Sr2MnWO6 in P21/c, +0.8% biaxial strain in the (100) plane / r2SCAN (remark: not the ground state) / cell volume per atom 13.0 Å³ per atom; vs experimental value: unstrained Sr2MnWO6 (P21/c): volume 12.92 Å³/atom (diffraction)
YWP3 in Cmcm / r2SCAN / cell volume per atom 28.0 Å³ per atom